Calculated properties

With WC, we obtain for ZrFe2Sn (Fm-3m) (on the lattice of ZrRu2Sn) a magnetic moment of 0.8 μB per atom. Calculations on RuPt3 (P4/nmm, no. 129) (under 5 GPa pressure) with GGA-PBEsol yield a V/N of 14 Å^3/atom. Calculations on Mg3Pd4Cd2 (P-3m1, no. 164) with LAK (remark: doubtful: it includes the strain energy of another functional's geometry) yield a ΔHf of -0.4 eV atom⁻¹. With vdW-DF-cx, we obtain for Ti8CdCu3 (C2/m) (-1.2% uniaxial strain along [001]) a density of states within about 0.4 eV of the Fermi energy of 0.873 states/eV per atom. Calculations on C2H6Br5SeTa (Cmc21, no. 36) (biaxially strained by +0.8% in the (100) plane) with optB88-vdW (remark: doubtful) yield an electron band mass of 3.95 m_e. With EV93, we obtain for WIr4 (I4/m, no. 87) a density of states within about 0.2 eV of the Fermi energy of 0.850 states/eV per atom. With CAM-B3LYP, we obtain for Al6As5Sb (Pm, no. 6) a computed energy band gap of 4.4 eV. Calculations on Ba3Ag3Cd2InGe6 (F222, no. 22) with MS2 yield a density of states within about 0.4 eV of the Fermi energy of 0.270 states/eV per atom. Calculations on ordered TaSe0.75S1.25 (R3m, no. 160) with HSE06+D3(BJ) (remark: doubtful: it includes the strain energy of another functional's geometry) yield a ΔHf of -1.1 eV atom⁻¹. Calculations on SrAg2C2O6 (P-3, no. 147) with r2SCAN+rVV10 yield a ρ_calc of 4.603 g cm⁻³, an avg. NN distance rNN of 1.581 Å, a cell parameter a of 5.460 Å, a lattice parameter c of 5.915 Å and an average of the 6 shortest interatomic distances from the Sr site of 2.478 Å. Calculations on K2UO4 (Cmmm, no. 65) with r²SCAN (remark: without LO-TO splitting) yield a highest Γ-point phonon frequency of 692 cm^-1. Calculations on scheelite-type LuVO4 (I41/a) (+0.8% uniaxial strain along [100]) with GGA-PBEsol yield a ΔE vs. the undeformed cell of 0.311 meV per atom and a uniaxial stress (tension positive) of 1.279 GPa. With GGA-PBEsol, we obtain for MgCu2WN4 (I-42m, no. 121) a density of states within about 0.2 eV of the Fermi energy of 0.680 states/eV per atom. Calculations on ScSb (P63/mmc, no. 194) (wurtzite input cell) with GGA-PBEsol yield a bulk modulus of 53 GPa. Experiment gives ScSb (Fm-3m) a bulk modulus of 58 GPa (powder, synchrotron X-ray diffraction under pressure). Calculations on ordered MgS0.25Se0.75 (Pmn21, no. 31) with GGA-PBEsol yield a ΔHf of -1.3 eV atom⁻¹. With r²SCAN, we obtain for TaWTi3C5 (R3m, no. 160) (in the ZrWTi3C5 lattice) a density of states within about 0.2 eV of the Fermi energy of 0.305 states/eV per atom.